{"compound": "Zn2AlSbSe2", "space_group": "#21", "method": "G0W0 with spin-orbit coupling", "calculated band gap [eV]": 1.72}
{"compound": "BiHf7Si7O27(BO3)(O2)", "space_group": "Pm", "method": "HSE", "calculated band gap [eV]": 3.86}
{"compound": "CuP2", "space_group": "P21/c", "experiment": "band gap 1.55 eV (optical absorption edge at room temperature)", "method": "HSE", "calculated band gap [eV]": 1.50}
{"compound": "BaPb9W10O40", "space_group": "#82", "method": "DD-r2SCANH with spin-orbit coupling", "calculated band gap [eV]": 5.08}
{"compound": "CuMg2ScO4", "space_group": "#164", "method": "HSE", "calculated band gap [eV]": 3.70}
{"compound": "HfZrO4 (HZO)", "space_group": "#2", "method": "r2SCAN+rVV10", "calculated band gap [eV]": 4.29}
{"compound": "RbKAl2Ta2O6F6", "space_group": "#44", "method": "r²SCAN", "calculated band gap [eV]": 4.81}
{"compound": "Cd2O(O2)", "space_group": "#14", "method": "HSE", "calculated band gap [eV]": 2.03}